Formula  Space group  System  experiment  Method  Remark  Result
rhombohedral MgS2  R-3m  -  -  PBE  -  bulk elastic modulus 58 GPa
cubic cesium aluminate  Fd-3m  (001)-plane biaxial strain: -1%  unstrained CsAlO2 (Fd-3m): volume = 16.60 Å³/atom (diffraction)  PET-OMat-S (machine-learned potential)  -  average volume per atom 17 Å3/atom
2H-CuGaO2  P63/mmc  +2% biaxial strain in the (0001) plane  unstrained CuGaO2 (R-3m): density = 6.034 g/cm³ (X-ray)  PBEsol  -  a 3.030 Å; lattice parameter c 11.31 Å; mass density 6.106 g/cm³; average distance from each atom to its closest neighbor 1.880 Å; shortest O–X distance (X in the first shell) 1.837 Å; d_max from O to its first coordination shell 2.010 Å
Ti3Co3GeSi2  P-6  -  -  BLYP  -  electronic density of states near the Fermi level (within about 0.2 eV) 0.818 states/eV per atom; largest local spin magnetic moment μ_spin 0.001 μB
rhombohedral BInN2  R3m  -  -  PET-OMat-S (machine-learned potential)  doubtful: the cell is unstable against strain in DFT  elastic constant C11 -169.0 GPa; elastic constant C12 491.3 GPa; elastic constant C13 103.5 GPa; elastic constant C33 488.9 GPa; elastic constant C44 47.74 GPa
wurtzite gallium antimonide  -  -  -  AM05  -  average volume per atom 29 Å3/atom
monoclinic Br4Cl4HfZr  P2  +1.5% strain applied along the [100] axis  -  PBE+D3(BJ)  -  strain energy Es 0.536 meV atom⁻¹; stress along the uniaxial loading direction (positive for tension) 0.448 GPa
tetragonal AlInSb2  P-4m2  -  -  revPBE  -  effective mass of electrons 0.04 m0
rhombohedral GePb2Sn  R3m  -  -  PET-MAD-S 1.6 (machine-learned potential)  -  GH 15.71 GPa; Hill-averaged Young's modulus 41.75 GPa; elastic constant C11 63.97 GPa; elastic constant C12 29.99 GPa; elastic constant C13 26.76 GPa; elastic constant C33 70.31 GPa
Ba2Cu2PSb  P-6m2  -  -  PET-OMAD-S (machine-learned potential)  without LO-TO splitting  ω_max(Γ) 215 1/cm
C14 Mn2Ti  -  (0001)-plane biaxial strain: +2%  unstrained Mn2Ti (MgZn2 type, P63/mmc): a = 4.831, c = 7.939 Å (X-ray diffraction)  PBEsol  -  a 4.766 Å; lattice parameter c 7.574 Å; mass density 7.034 g/cm³; average distance from each atom to its closest neighbor 2.449 Å; shortest Ti–X distance (X in the first shell) 2.711 Å; d_max from Ti to its first coordination shell 2.907 Å
TiSi2O6  C222  -  -  PBE+U  -  calculated minimum direct band gap 4.281 eV
orthorhombic Hf2O8SiSn  Pmmm  -  -  PBE0@PBE  -  calculated band gap Eg 4.6 eV
trigonal Al2SSe  P3m1  (0001)-plane biaxial strain: +1.6%  -  PET-MAD-S 1.6+D3(BJ) (machine-learned potential)  without LO-TO splitting  ω_max(Γ) 452 1/cm
rhombohedral AsSb3Zn6  R-3m  -  -  LAK  doubtful  electronic density of states near the Fermi level (within about 0.2 eV) 0.259 states/eV per atom
Mo2Ta2CN3  P3m1  -  -  PBE  -  average volume per atom 11 Å3/atom
monoclinic Mo3Te8W  Pm  -  -  rev-vdW-DF2  -  electronic density of states near the Fermi level (within about 0.4 eV) 0.313 states/eV per atom
TaIrCoNi  Pmmm  -  -  SevenNet-l3i5 (machine-learned potential)  -  ΔHf -0.4 eV/atom
trigonal C6GeSi5  P3m1  P = 6 GPa  -  PET-MAD-S 1.6 (machine-learned potential)  -  average volume per atom 10 Å3/atom
cubic AlLi2Ti  Fm-3m  -  -  MACE-MPA-0 (machine-learned potential)  -  ΔHf 0.1 eV/atom
r-boron nitride  -  -  BN (hexagonal (layered), P63/mmc): smallest direct gap = 6.42 eV (film, 300 K, photocurrent excitation spectroscopy)  PBEsol0  -  calculated minimum direct band gap 6.735 eV
trigonal Mo3ReS6Se2  P3m1  -  -  LDA  doubtful  electronic density of states near the Fermi level (within about 0.4 eV) 0.268 states/eV per atom
monoclinic Al2Ga2InSb5  Cm  -  -  PBE  -  ΔHf -0.1 eV/atom
β-quartz silicon dioxide  -  +0.75% strain applied along the [1-100] axis  unstrained SiO2 (quartz, P3121): band gap = 9.0 eV (approximate)  LDA  -  calculated band gap Eg 5.5 eV